First-principles data

Pd₆Ge₂Si (101̄0) surface (P6̄2m), 11.6 Å film by DFT-LDA => density of states within about 0.2 eV of the Fermi level 0.316 states/eV per atom
Cs2GeCS (P-6m2), (11-20) surface, 3.6 Å film by DFT (PBEsol) => surface energy 0.1 J/m2
Cs2ClBr (R-3m), I substituting for Br, 1 in 7 by DFT (PBE) => substitution energy 0.5 eV
MgHgZnTe₃ (1 0 0) surface (Imm2), 6.7 Å film by DFT (PBEsol) => electron affinity 3.9 eV
Ga₂PSb (1 0 0) surface (Pmn2₁), 6.2 Å film by DFT (PBE) => theoretical smallest direct gap 0.959 eV
La₆In₂CO (P4/mmm) by RPBE => density of states within about 0.4 eV of the Fermi level 0.639 states/eV per atom
PbSnSSe (112̄0) surface (R3m), 4.2 Å film by DFT (PBEsol) => surface energy 0.2 J/m2
HfNbS₄ (P3̄m1), Sc dopant on a Hf site, 1 in 4 by r2SCAN+D3(BJ) => density of states within about 0.4 eV of the Fermi level 0.383 states/eV per atom
antiperovskite Y3TlC (Pm-3m), Ge substituting for Tl, 1 in 8 by DFT (PBEsol) => lattice constant a 4.849 Å, mean distance from the doped site to its 12 nearest neighbours 3.413 Å, change in volume per atom -0.783 %
HfTiGeSi₃ (C2) by LAK => density of states within about 0.4 eV of the Fermi level 0.315 states/eV per atom
MnFePtCo (P4mm), (110) surface, 4.1 Å film by DFT (PBE) => work function 4.7 eV
Na₂Mg₂SbAs (Pmma), Ge dopant on a Sb site, 1 in 4 by PET-OMat-S (machine-learned potential) => substitution energy 1.3 eV
Mo2SeTe3 (P3m1), As substituting for Te (site 1 of 3), 1 in 12 by rev-vdW-DF2 => theoretical widest gap near the Fermi level 0.381 eV, theoretical gap between filled and empty levels 0.000 eV
Co₉Cu₅ (P3m1), Fe dopant on a Co site (site 9 of 9), 11.1% Fe by DFT (PBEsol) => density of states within about 0.4 eV of the Fermi level 0.855 states/eV per atom, spin polarisation near the Fermi level -50.06 %, net spin moment of the cell 14.9 μB, largest spin moment on one atom 2.251 μB
In₆P₅Sb (P1), neutral In-site vacancy (site 2 of 6), 36-atom cell, from the pure elements by DFT (PBEsol) => formation energy 2.2 eV
MnFe₂Ni₃ (Pmmm) by MEAM (force field) => volume 12 Å³/atom
Hf₃ZrO₈ (Pmm2) by PBE0@PBE => theoretical widest gap near the Fermi level 7.114 eV, theoretical gap between filled and empty levels 7.114 eV
MgSnAs₂ (112̄0) surface (R3m), 8.7 Å film by DFT (PBE) => ionization energy 5.1 eV
NbMoS₂Se₂ (P6̄m2) by vdW-DF-cx => density of states within about 0.4 eV of the Fermi level 0.496 states/eV per atom
3C-gallium monophosphide (1 1 0) surface, 7.7 Å film by PBE+D4 => theoretical band gap 1.2 eV; vs observed: bulk GaP (zincblende, F-43m): band gap = 2.27 eV (300 K, indirect)
TeSe2 (P43212), neutral Te-on-Se antisite, 24-atom cell, Se-rich by DFT (PBE) => formation energy -0.1 eV
NaSbTe2 (C2/m) by DFT (PBEsol) => lattice constant a 7.536 Å, lattice constant b 4.360 Å, lattice constant c 7.922 Å, density 5.381 g/cm³, mean distance to the nearest neighbour 3.098 Å, mean distance from Te to its 6 nearest neighbours 3.140 Å; vs observed: NaSbTe2 (cubic, Fm-3m): density = 5.24 g/cm³ (X-ray density, metastable, quenched)
Ba₄F₄BrClI₂ (I4mm) by SevenNet-l3i5 (machine-learned potential) => bulk modulus 23 GPa
LaSO (1 1 0) surface (Cmce), 10.7 Å film by HSE06@PBE => theoretical band gap 2.8 eV; vs observed: bulk LaSO (Cmce): band gap = 2.56 eV (powder, diffuse reflectance)
beta-trisilicon tetranitride by DFT (PBE) => volume 11 Å³/atom; vs observed: volume = 10.39 Å³/atom (150 K, diffraction)
CuPt-ordered InGaSb₂ by DFT-LDA (remark: doubtful) => density of states within about 0.2 eV of the Fermi level 0.029 states/eV per atom
MgZnSi₂P₃N (P1) by DFT (r2SCAN) (remark: doubtful) => hole mass (harmonic mean over directions) 0.651 m_e
In2S3 (R-3c), (0001) surface, 11.7 Å film by PET-OMAD-S+D3(BJ) (machine-learned potential) => surface energy 0.4 J/m2
FeCuIr₄Se₈ (F4̄3m) by DFT-LDA (remark: not the ground state) => density of states within about 0.4 eV of the Fermi level 0.504 states/eV per atom, spin polarisation near the Fermi level -19.35 %, largest spin moment on one atom 3.239 μB
Zr₃CN, (0001) thin film, about 10 Å thick, with Si for the outermost C by DFT (PBEsol) => density of states within about 0.2 eV of the Fermi level 0.820 states/eV per atom
antimony(III) bromide (C2/m), 2D slab, 2 layers by PBE+D3(BJ) => mean distance to the nearest neighbour 2.830 Å, height between the outermost atoms 9.758 Å, mean spacing of the layers 6.446 Å
HfTi₃Si₈ (C2), Ga dopant on a Si site (next to 2 Si and 4 Ti), 1 in 24 by DFT (r2SCAN) => lattice constant a 3.565 Å, lattice constant b 13.86 Å, lattice constant c 7.184 Å, mean distance from the doped site to its 6 nearest neighbours 2.546 Å, change in volume per atom 0.466 %